First-principles data

formula & space group & case & functional & remark & result & experimental value \\
\hline
CuHg2GaTe4 & I-42m & - & r²SCAN+rVV10 & - & shear modulus 18 GPa; Young's modulus 49 GPa & - \\
(010)-oriented Hf3N4Y surface & Cmmm, No. 65 & - & DFT (r2SCAN) & - & surface energy 1.54 J/m2 & - \\
(100)-oriented La4O4S2Te surface & Amm2, No. 38 & - & DFT (r2SCAN) & - & surface energy 0.75 J/m2 & - \\
C2SiTa4 & Cmcm, No. 63 & - & r²SCAN, for the best-conducting or the mean polarisation & above a zero of ε1 at 0.30 eV that is too damped to count & energy of the lowest plasmon for the best-conducting or the mean polarisation 22.14 eV & - \\
CrMnTi & Amm2, No. 38 & - & Meep, on r²SCAN & - & wire-grid extinction ratio at 365 nm 39.5 dB; wire-grid transmittance at 365 nm 66 % & - \\
(101)-oriented CoGa8Li2 surface & P4/mmm, No. 123 & spin polarization neglected & DFT (r2SCAN) & - & surface energy 0.78 J/m2 & - \\
BeCr2O4 & Pnma, No. 62 & - & Boltzmann equation in r²SCAN+U & - & share of the lattice thermal conductivity that is tunnelling between modes in r2SCAN+U at 300 K 0.85 %; mean width of the phonons, as a share of their frequency, in r2SCAN+U at 300 K 0.4 % & - \\
Ce4FN3 & Cmmm, No. 65 & - & DFT (r2SCAN) & - & energy of formation -2.00 eV/atom & - \\
ordered Sr0.75Ca0.25SnO3 & Pm, No. 6 & - & hybrid DFT (HSE06) & - & net moment 0.00 μB/atom & - \\
Sb3Se2 & R-3m, No. 166 & - & r²SCAN+rVV10 & - & plasma frequency along a 4.12 eV; plasma frequency along b 4.12 eV; plasma frequency along c 4.14 eV; highest plasma frequency of any direction 4.14 eV & - \\
GaSi2Y6 & P-62m, No. 189 & - & r²SCAN, with independent particles & - & film's extinction coefficient k at 193 nm 1.97; film's refractive index n at 193 nm 1.50 & - \\
(11-20)-oriented B2Ru3Y surface & P6/mmm, No. 191 & - & DFT-PBEsol & - & surface energy 2.51 J/m2 & - \\
O12PoY6 & R-3, No. 148 & - & DD-r²SCANH with spin-orbit coupling & - & excess of the least direct gap over the band gap by DD-r2SCANH 0.14 eV & - \\
double perovskite CaMnO6Ti2 & P42mc, No. 105 & - & r²SCAN+U & - & calculated least direct gap 1.99 eV & - \\
Au5Mn3 & C2/m, No. 12 & double counting: fixed, bands: r2scan, kelvin: 600, wavelength: 5000 & r²SCAN+DMFT at 600 K with a fixed double counting, paramagnetic, from the conductivity under 0.5 eV & - & plasma energy of the conductivity under 0.5 eV by DMFT 4.43 eV & - \\
alpha-NaS2Sb & - & - & r²SCAN+rVV10 & - & calculated least direct gap 1.09 eV & NaS2Sb (alloy, Fm-3m): smallest direct gap = 2.0 eV (film, optical absorption) \\
ordered MgGe0.5Si0.5N2 & Pc, No. 7 & - & DFT (r2SCAN) & - & volume 11.2 Å³/atom & - \\
Ba4Fe2I5Se4 & I4/m, No. 87 & - & DFT (r2SCAN) & - & bulk modulus 27 GPa & - \\
CuMg2GaS4 & Pmn21 & - & hybrid DFT (HSE06) & - & calculated least direct gap 3.06 eV; density 3.08 g/cm³; energy above competing phases 21 meV/atom & - \\
Ti5In2Sb & I4/mmm & - & DFT (r2SCAN) & - & energy of formation -0.35 eV/atom & - \\
ZnGeAsP & I212121 & - & DD-r²SCANH with spin-orbit coupling & - & calculated band gap 1.54 eV & - \\
O4SnTi & Cmmm, No. 65 & - & r²SCAN+U & - & bulk modulus 221 GPa & - \\
Nb2Te & P4/nmm, No. 129 & - & rev-vdW-DF2 & - & volume 21.5 Å³/atom & - \\
α-SSn & Pnma, No. 62 & - & rev-vdW-DF2 & - & net moment 0.00 μB/atom & - \\
GeK & I41/acd, No. 142 & - & hybrid DFT (HSE06) & - & calculated band gap 1.48 eV & - \\
Ti3Mo13 & C2/m & - & r²SCAN+rVV10 & - & width of the hyperbolic range of photon energy 0.00 eV; chroma C* 1; lightness L* 82; redness a* 0.00; yellowness b* 1; least plasma energy over polarisations 4.86 eV & - \\
(101)-oriented CCoEr surface & P42/mmc, No. 131 & - & DFT (r2SCAN) & - & surface energy 1.92 J/m2 & - \\
Ba4Nb3O10 & I4/mmm, No. 139 & - & DFT (r2SCAN) & - & energy of formation -3.08 eV/atom & - \\
MgCdSi2P4 & I-4 & - & DD-r²SCANH with spin-orbit coupling & - & calculated band gap 2.24 eV & - \\
AsNaS2 & P21/c, No. 14 & - & hybrid DFT (HSE06) & - & calculated least direct gap 2.14 eV & band gap = 2.23 eV \\
(111)-oriented ordered CuTe0.5S0.5 surface & P-4m2, No. 115 & - & DFT (r2SCAN) & - & work function 5.34 eV & - \\
Bi2Mg & C2/m, No. 12 & - & r²SCAN+rVV10, for the best-conducting or the mean polarisation & - & energy of the lowest plasmon for the best-conducting or the mean polarisation 13.05 eV & - \\